* Ni8N (Fm-3m), (111) surface, 16.4 Å film: optPBE-vdW computed band gap E_g 0.0 eV
* tetragonal CoRh7Al8 (I4/mmm), near configuration: optB88-vdW (remark: doubtful: it includes the strain energy of another functional's geometry) pair association energy (negative favors association) -0.049 eV
* orthorhombic Cd2HgSeTe2 (Cmc21), Bi_Se defect, 1-in-6 replacement: HSE06 computed widest DOS gap near the Fermi level E_F 0.477 eV, computed gap between the highest occupied and lowest unoccupied levels 0.000 eV
* L12 TaRh3 (Pm-3m): PBEsol a 3.846 Å [expt.: a = 3.86 Å (L1_2)]
* ScGaAl4N6 (P3m1), neutral Al vacancy (site 3 of 4), 36-atom cell, from the pure elements: r²SCAN ΔE_f 9.5 eV
* monoclinic Cu2RhSe4 (P2/m): r²SCAN a 5.985 Å, lattice parameter b 3.839 Å, c-axis length 6.359 Å
* orthorhombic ZrSSe (Pmn21), nanosheet, 2 layers thick: r2SCAN+D3(BJ)-ATM EA 5.2 eV
* BaSrMgIn (F-43m), (110) surface, 5.8 Å film: r2SCAN+D3(BJ) E_vac − E_F 2.6 eV
* Ba3YSb3 (C2/c), Ca substituting for Ba (4-fold site), 1 in 12: r²SCAN a 10.65 Å, lattice parameter b 13.69 Å, c-axis length 8.590 Å, doped-site bond distance d_avg, averaged over the 4 nearest neighbours 3.336 Å, lattice volume change on a per-atom basis -1.418 %
* monoclinic Y2ScInN4 (C2/m), neutral V_Y defect (site 2 of 2), 32-atom supercell: r²SCAN net spin magnetization integrated over the cell 3 Bohr magnetons, largest atomic spin magnetic moment 0.493 Bohr magnetons
* TaS2H (R3m): LDA (VWN) hole effective mass (harmonic mean over directions) 0.769 mₑ
* AgAuPdSn (F-43m), (110) surface, 13.8 Å film: r2SCAN+rVV10 density of states N(E) averaged over approximately E_F ± 0.2 eV 0.326 states/eV per atom
* tetragonal TiCoNi2Al4 (P4/mmm), Mg_Ti defect, 1-in-4 replacement: HSE06 density of states N(E) averaged over approximately E_F ± 0.4 eV 0.310 states/eV per atom
* tetragonal RhSn4 (I41/acd): PET-OMAD-S (machine-learned potential) volume per atom 23 Å3/atom
* monoclinic In3GaAl4N8 (Pm): HSE06 computed widest DOS gap near the Fermi level E_F 2.684 eV, computed gap between the highest occupied and lowest unoccupied levels 2.684 eV
* HfNbCN (P3m1), Mo substituting for Hf (next to 6 N), 25% Mo: LDA density of states N(E) averaged over approximately E_F ± 0.4 eV 0.404 states/eV per atom
* trigonal CsNa2Bi (P-3m1): HSE06 formation energy per atom -0.4 eV per atom
* monoclinic RbTlS (C2/m), neutral Tl_S defect, 36-atom supercell: DD-r2SCANH computed gap between the highest occupied and lowest unoccupied levels 1.575 eV, net spin magnetization integrated over the cell 1 Bohr magnetons, largest atomic spin magnetic moment 0.117 Bohr magnetons
* trigonal manganese silicon telluride (P-31c), neutral V_Te defect, 44-atom supercell: GAM (remark: not the ground state) net spin magnetization integrated over the cell 60 Bohr magnetons, largest atomic spin magnetic moment 4.435 Bohr magnetons
* tetragonal BaPt4Si4 (100) surface (I4/m), 8.4 Å thick film: MACE-MPA-0 (machine-learned potential) surface formation energy 1.2 J/m^2
* Bi2OS2 (P4/nmm): TM computed band gap E_g 1.0 eV [expt.: band gap = 0.99 eV (tetragonal layered, CeOBiS2 type, powder, diffuse reflectance)]
* cubic TaAg (Pm-3m): HSE06 computed band gap E_g 0.0 eV
* tetragonal ordered CdS0.5Se0.5 (110) surface (I-42d), 8.4 Å thick film: PBEsol computed band gap E_g 1.5 eV
* hexagonal BaAl2Ga2O7 (P63/m): r²SCAN computed band gap E_g 4.7 eV
* tetragonal Fe2PdNi (I4/mmm): r²SCAN magnetization M 1.7 μB/atom
* rhombohedral Hf3Cr2C2N3 (R3m): r²SCAN density of states N(E) averaged over approximately E_F ± 0.4 eV 0.329 states/eV per atom, degree of spin polarisation around E_F 22.91 %, largest atomic spin magnetic moment 2.403 Bohr magnetons
* tetragonal Mg4Y5Ag (P4/mmm), neutral V_Y defect (site 2 of 3), 40-atom cell, μ_i = μ_i(pure element): PET-OMAD-S (machine-learned potential) ΔE_f 1.6 eV
* laurionite-type HPbOI (010) surface, 8.3 Å thick film: r²SCAN EA 2.2 eV
* ScPdZn4 (F-43m), neutral Pd vacancy, 24-atom cell, from the pure elements: SG4 (remark: doubtful: it includes the strain energy of another functional's geometry) ΔE_f 2.3 eV
* cadmium germanium phosphide chalcopyrite, Fe_Ge defect, 1-in-8 replacement: HSE06 (remark: doubtful: it includes the strain energy of another functional's geometry) ΔE_sub 2.2 eV
* tetragonal HfCo2Al5 (100) surface (I4/mmm), 9.8 Å thick film: PBEsol E_vac − E_F 4.5 eV
* tetragonal Ni2CuIn (100) surface (I-4m2), 7.5 Å thick film: HSE06 (remark: doubtful) density of states N(E) averaged over approximately E_F ± 0.2 eV 0.458 states/eV per atom